Computed values

We ran GGA-PBEsol on Li3 Na1 O2 (Pn-3m) and found that its density is 2.108 g/cm³, its mean distance to the nearest neighbour is 2.132 Å, its lattice constant a is 4.925 Å, its mean distance from Li to its 4 nearest neighbours is 2.132 Å and its mean distance from Na to its 4 nearest neighbours is 2.132 Å.

When Cl4 In1 Na1 Rb2 (P2/m) is calculated with r²SCAN, the lowest optical phonon at the zone centre (negative if imaginary) is 26.91 cm⁻¹, the mean electronic relative permittivity is 2.807 and the long-wavelength refractive index (mean over directions) is 1.675.

When Ag1 As1 Mg1 S4 (I-4) is calculated with mBJ, the mean electron mass is 0.91 electron masses.

When F6 Ir1 Na1 (R-3) is calculated with GGA-PBEsol (remark: doubtful: it relaxed to a cell whose proportions differ from the given one's by over 8%), the lowest optical phonon at the zone centre (negative if imaginary) is 50.41 cm⁻¹.

When C1 N2 O2 Y2 (P6$_{3}$/mmc) (uniaxial [0001] strain of +1.5%) is calculated with GGA-PBEsol (remark: without LO-TO splitting), the top optical phonon is 2193 cm⁻¹.

When Fe1 Os1 Ta1 Zn1 (Imm2) is calculated with PET-OMat-S (machine-learned potential), the volume is 14.3 Å³ per atom.

We ran WC on I6 Li1 Rb2 Y1 (Fm-3m) and found that its volume is 40.5 Å³ per atom.

When Al1 Pt2 Sc3 (Immm) is calculated with HSE, the volume is 19.0 Å³ per atom.

When γ-TiAl (P4/mmm) is calculated with r²SCAN, the resistivity from phonons at 300 K (in the basal plane) is 14.15 μΩ cm, the resistivity from phonons at 300 K (along c) is 26.09 μΩ cm, the electron-phonon coupling constant λ is 0.379 and the electrons' mean free path at 300 K is 6.086 nm. Measurements on TiAl (phase not stated) find a resistivity of 48.5 μΩ cm (fused sample).

We ran r²SCAN on Au2 P1 Se4 (I-42m) and found that its density is 6.912 g/cm³, its mean distance to the nearest neighbour is 2.334 Å, its lattice constant a is 5.757 Å, its lattice constant c is 10.74 Å and its mean distance from the Au site to its 4 nearest neighbours is 2.572 Å.

We ran PET-OMAD-S (machine-learned potential) on InSe (Pnnm) and found that its bulk modulus is 30 GPa. In the lab, InSe (3-layer polytype, R3m) shows a bulk modulus of 35 GPa (ultrasonic measurement).

We ran HSE on Al1 Nb1 O4 (Cmmm) (uniaxial [100] strain of -3%) and found that its longest distance from Nb to its first shell of neighbours is 1.982 Å and its mean transverse strain is 0.281 %.

We ran HSE on In4PNSb2 (Amm2) and found that its density of states within about 0.2 eV of the Fermi level is 0.172 states/eV per atom.

We ran r²SCAN+SOC on Mo2 Nb3 Rh1 (P4/mmm) and found that its volume is 16.5 Å³ per atom.

When Ag2LiInBr2Cl4 (P1) is calculated with GGA-PBEsol, the mean electron mass is 0.38 electron masses.

We ran PBEsol on HSE06 bands + SOC on Al1 P1 (P4$_{2}$/mnm) ((100) plane strained biaxially by +1.5%) and found that its electron mobility at 300 K (mean over directions) is 315.9 cm²/(V s), its electron mobility at 300 K (in the strained plane, on average) is 407.9 cm²/(V s), its electron mobility at 300 K (normal to the strained plane) is 131.8 cm²/(V s), its hole mobility at 300 K (mean over directions) is 112.3 cm²/(V s), its hole mobility at 300 K (in the strained plane, on average) is 91.42 cm²/(V s) and its hole mobility at 300 K (normal to the strained plane) is 154.2 cm²/(V s). Experiment gives unstrained Al1 P1 (zincblende, F-43m) an electron mobility of 80 cm²/(V s) (300 K, intrinsic).

We ran HSE on As4 Ga5 N1 (I-4m2) and found that its energy of formation is -0.29 eV per atom.

We ran SevenNet-0 (machine-learned potential) on Mg2 N4 Ta1 Zr1 (P2/m) (remark: without LO-TO splitting) and found that its top optical phonon is 533 cm⁻¹.

When Mg3 O4 Zn1 (Cmmm) ((001) plane strained biaxially by +3.6%) is calculated with GGA-PBEsol, the energy relative to the unstrained cell is 24.83 meV/atom and the mean in-plane stress, positive in tension is 11.64 GPa.

When Ta3W6NbNi2 (Immm) is calculated with DFT-LDA (remark: doubtful: it includes the strain energy of another functional's geometry), the energy of formation is 0.08 eV per atom.

We ran AM05 on C1 N1 V1 W1 (Amm2) and found that its volume is 9.4 Å³ per atom.

We ran OFR2 on Ga1 Ni2 Y2 (Immm) ((001) plane strained biaxially by +1.5%) and found that its volume is 18.2 Å³ per atom.

When Ge1 H1 K1 O2 (Cmcm) is calculated with GW (G0W0@r²SCAN), the computed band gap is 6.57 eV.

When Cl6 Cs1 Pb2 Rb1 (Pmn2$_{1}$) is calculated with PET-OMat-S+D3(BJ) (machine-learned potential), the lowest optical phonon at the zone centre (negative if imaginary) is 20.51 cm⁻¹.